## Sc5CoPt2In2 [P4/mbm]
r2SCAN results
volume: 20.2 Å³/atom

## Rb3Ba2PaTe6 [C2/m, no. 12]
r2SCAN+rVV10 results
volume: 42.5 Å³/atom

## MgTi5Ga3 [P63/mcm, no. 193]
r2SCAN results
volume: 16.2 Å³/atom

## Sr4ScIn5 [P4/mmm, no. 123]
r2SCAN results
volume: 30.8 Å³/atom

## NaTlPuCl6 [P-31c, no. 163]
r2SCAN+rVV10 results
volume: 30.9 Å³/atom

## PbMnTeO6 [P312]
r2SCAN+U results
volume: 13.6 Å³/atom

## TiIrGa [P-62m, no. 189]
r2SCAN results
volume: 15.0 Å³/atom

## Pt4In [I4/m]
r2SCAN results
volume: 16.1 Å³/atom

## CrRe2Se4 [P1, no. 1]
r2SCAN results
volume: 20.8 Å³/atom

## Sr2PtRhN2 [Pmmm, no. 47]
r2SCAN results
volume: 18.6 Å³/atom

## K2Pb(OH)6 [R-3, no. 148]
r2SCAN results
volume: 10.9 Å³/atom

## Ti2VGaC [P4/mmm, no. 123]
r2SCAN results
volume: 13.8 Å³/atom

## Fe2PtGa [P4/mmm, no. 123]
r2SCAN results
volume: 13.4 Å³/atom

## AmTc2O8 [P-3m1, no. 164]
r2SCAN+rVV10 results
volume: 15.4 Å³/atom

## SrMgAg2Al [I-4m2, no. 119]
r2SCAN results
volume: 23.4 Å³/atom

## Rb3SmSc2Te6 [C2/m, no. 12]
r2SCAN+rVV10 results
volume: 35.1 Å³/atom

## Ag2CuBr6 [P21/c, no. 14]
r2SCAN+rVV10 results
volume: 26.6 Å³/atom

## Mg2Rh3Ge2 [R3m]
r2SCAN results
volume: 15.4 Å³/atom

## Hf4MnIn [C2/c, no. 15]
r2SCAN results
volume: 21.1 Å³/atom

## ZrCrP [I4/mmm]
r2SCAN results
volume: 15.5 Å³/atom

## La2FeIr4P3 [P-4m2, no. 115]
r2SCAN results
volume: 17.0 Å³/atom

## K2NiVSe4 [Fddd, no. 70]
r2SCAN+rVV10 results
volume: 26.5 Å³/atom

## Mn2Pd3Cu2 [C2/m, no. 12]
r2SCAN results
volume: 13.9 Å³/atom

## CsMgInAs2 [C2/m]
r2SCAN+rVV10 results
volume: 31.9 Å³/atom

## Fr2TiTe3 [Cmcm, no. 63]
r2SCAN+rVV10 results
volume: 43.2 Å³/atom

## Sc4NiRh2Pt [R-3m]
r2SCAN results
volume: 16.6 Å³/atom

## BaAl2Si2 [I4/mmm, no. 139]
r2SCAN results
volume: 22.3 Å³/atom
experimental value: BaAl2Si2 (Pnma): volume 23.17 Å³/atom (90 K, diffraction)

## Y7Ni16 [I-42m, no. 121]
r2SCAN results
volume: 15.4 Å³/atom

## Sr2Cu2CmRuO9 [P3m1]
r2SCAN results
volume: 11.6 Å³/atom

## Mg5NiPt6 [Immm, no. 71]
r2SCAN results
volume: 15.0 Å³/atom

## NaAgF6 [R-3, no. 148]
r2SCAN results
volume: 13.8 Å³/atom

## Ca2RhPdP2 [Pmc21, no. 26]
r2SCAN results
volume: 19.5 Å³/atom